Compound & Symmetry & Case & Theory & Remark & Result & measured \\
\hline
GeSi7 & #31 & neutral silicon antisite on the germanium site (SiGe), 32-atom cell & LDA & - & calculated maximum gap around the Fermi energy 0.445 eV; calculated HOMO-LUMO gap 0.445 eV & - \\
Cs2UO4 & Cmmm & - & r2SCAN & - & calculated maximum gap around the Fermi energy 2.217 eV; calculated HOMO-LUMO gap 2.217 eV & - \\
hexagonal GeSb4Te7 & #164 & yttrium substituting for antimony (YSb) (site 1 of 2), 1 in 12 & HSE06 & - & calculated maximum gap around the Fermi energy 0.743 eV; calculated HOMO-LUMO gap 0.743 eV & GeSb4Te7 (amorphous): optical gap 0.5 eV (film, optical transmission) \\
ZrSn3S7Se & #156 & neutral lithium interstitial defect (Li_{i}), 36-atom cell & r2SCAN & doubtful & calculated maximum gap around the Fermi energy 1.054 eV & - \\
MgZn4O5 & #71 & silver substituting for zinc (AgZn) (site 2 of 2), 1 in 20 & r2SCAN+rVV10 & doubtful & calculated maximum gap around the Fermi energy 0.996 eV & Zn0.8Mg0.2O (alloy, wurtzite, P63mc): optical gap 3.75 eV (film, 300 K, nominal composition, Mg fraction 0.1725 by EDX, Tauc plot of absorption) \\
Ca6ZrSe8 & #225 & - & HSE06 & - & calculated maximum gap around the Fermi energy 2.538 eV; calculated HOMO-LUMO gap 2.538 eV & - \\
Mg2Zn4Se3Te3 & #8 & - & HSE06 & - & calculated maximum gap around the Fermi energy 2.169 eV; calculated HOMO-LUMO gap 2.169 eV & - \\
Ca2MgS3 & #164 & selenium substituting for sulfur (SeS) (next to 6 Ca), 1 in 12 & PBEsol+D3(BJ) & - & calculated maximum gap around the Fermi energy 2.390 eV; calculated HOMO-LUMO gap 2.390 eV & - \\
tetragonal PbTiO3 & #99 & rhodium substituting for lead (RhPb), 1 in 8 & HSE06 & doubtful & calculated maximum gap around the Fermi energy 2.155 eV & - \\
Sb2Se2Te & #166 & silver substituting for antimony (AgSb), 1 in 14 & r2SCAN50 & doubtful & calculated maximum gap around the Fermi energy 1.872 eV; calculated HOMO-LUMO gap 1.872 eV & - \\
In2Ga3P5 & I-4m2 & neutral Ga vacancy (site 2 of 2), 30-atom cell & DD-r2SCANH & - & calculated maximum gap around the Fermi energy 0.821 eV; calculated HOMO-LUMO gap 0.386 eV; total magnetization of the cell 3 μB; largest single-site spin moment (m_max) 0.288 μB & Ga0.6In0.4P (alloy, F-43m): band gap 1.85 eV (approximate, 30-35 nm film made by In ion implantation into GaP(111) and annealing) \\
Cd3Hg4ZnTe8 & Pm & neutral Te vacancy (site 6 of 8), 32-atom cell & r2SCAN & - & calculated maximum gap around the Fermi energy 0.544 eV; calculated HOMO-LUMO gap 0.544 eV & - \\
CdSn4Se5 & #79 & - & HSE06 & - & calculated maximum gap around the Fermi energy 0.200 eV; calculated HOMO-LUMO gap 0.200 eV & - \\
Sn3Si3N8 & #174 & antimony substituting for silicon (SbSi), 1 in 6 & LDA & - & calculated maximum gap around the Fermi energy 0.677 eV; calculated HOMO-LUMO gap 0.000 eV & - \\
HfGe3Si2N8 & #12 & neutral hafnium antisite on the germanium site (HfGe) (6-fold site), 28-atom cell & HSE06 & - & calculated maximum gap around the Fermi energy 1.979 eV; calculated HOMO-LUMO gap 1.979 eV & - \\
2H-BaNiO3 & #194 & - & HSE06 & - & calculated maximum gap around the Fermi energy 3.331 eV; calculated HOMO-LUMO gap 3.331 eV & - \\
LuVNO & #123 & - & HSE06 & - & calculated maximum gap around the Fermi energy 1.957 eV; calculated HOMO-LUMO gap 1.957 eV; largest single-site spin moment (m_max) 2.503 μB & - \\
HfTi5N4O6 & #8 & zirconium substituting for titanium (ZrTi) (site 2 of 5), 1 in 15 & HSE06 & - & calculated maximum gap around the Fermi energy 2.986 eV; calculated HOMO-LUMO gap 2.986 eV & - \\
Li2InGaTe4 & #82 & - & optB86b-vdW & - & calculated maximum gap around the Fermi energy 1.556 eV; calculated HOMO-LUMO gap 1.556 eV & - \\
Cd3Zn5Te8 & #1 & - & HSE06 & - & calculated maximum gap around the Fermi energy 1.771 eV; calculated HOMO-LUMO gap 1.771 eV & - \\
La2BiO5 & C2 & N substituting for O (site 2 of 5), 1 in 20 & HSEsol & - & calculated maximum gap around the Fermi energy 1.760 eV; calculated HOMO-LUMO gap 1.760 eV; total magnetization of the cell 1 μB; largest single-site spin moment (m_max) 0.771 μB & - \\
HgIn2Se2Te2 & C2 & Ga substituting for In (site 1 of 2), 1 in 10 & HSE06 & - & calculated maximum gap around the Fermi energy 1.281 eV; calculated HOMO-LUMO gap 1.281 eV & - \\
In7GaP7As & #6 & - & r2SCAN & - & calculated maximum gap around the Fermi energy 0.899 eV; calculated HOMO-LUMO gap 0.899 eV & - \\
ScAuOSe & #4 & - & r2SCAN & - & calculated maximum gap around the Fermi energy 1.577 eV; calculated HOMO-LUMO gap 1.577 eV & - \\
Ag2CdI4 & #121 & neutral iodine vacancy (VI), 35-atom cell & HSE06 & doubtful: a missing or small moment may come from starting with too little spin, or none & calculated maximum gap around the Fermi energy 2.138 eV; calculated HOMO-LUMO gap 0.000 eV & - \\
delafossite ScCuO2 & #166 & hafnium substituting for copper (HfCu), 1 in 7 & HSE06 & - & calculated maximum gap around the Fermi energy 1.363 eV; calculated HOMO-LUMO gap 0.000 eV; total magnetization of the cell 1 μB; largest single-site spin moment (m_max) 0.210 μB & undoped ScCuO2 (3-layer polytype, R-3m): optical gap 3.88 eV (powder, UV-vis absorption spectra) \\
MgZn3Se2Te2 & #156 & iron substituting for zinc (FeZn) (next to 1 Se and 3 Te), 1 in 12 & r2SCAN & doubtful: the run may have ended in a false, metastable or unconverged electronic or spin state & calculated maximum gap around the Fermi energy 0.477 eV; calculated HOMO-LUMO gap 0.000 eV & - \\
In3Al2N5 & Imm2 & neutral In vacancy (site 2 of 2), 30-atom cell & HSE06 & - & calculated maximum gap around the Fermi energy 1.130 eV; calculated HOMO-LUMO gap 1.130 eV; total magnetization of the cell 3 μB; largest single-site spin moment (m_max) 0.731 μB & Al0.40In0.60N (alloy, P63mc): optical gap 2.3 eV (film, 298 K, apparent gap, high residual carrier concentration, optical transmittance) \\
Zn2HfO4 & Imma & neutral O vacancy (next to 2 Hf and 2 Zn), 28-atom cell & HSE06 & - & calculated maximum gap around the Fermi energy 3.291 eV; calculated HOMO-LUMO gap 3.291 eV & - \\
delafossite AgInO2 & R-3m & - & HSE06 & - & calculated maximum gap around the Fermi energy 1.638 eV; calculated HOMO-LUMO gap 1.638 eV & band gap 2.1 eV (3-layer polytype, powder, diffuse reflectance) \\
K2MgCl2I2 & #139 & neutral magnesium vacancy (VMg), 35-atom cell & PBEsol & - & calculated maximum gap around the Fermi energy 3.915 eV; calculated HOMO-LUMO gap 0.000 eV & - \\
Nb2Co2GaBi & #122 & - & HSE06 & - & calculated maximum gap around the Fermi energy 1.323 eV; calculated HOMO-LUMO gap 1.323 eV & - \\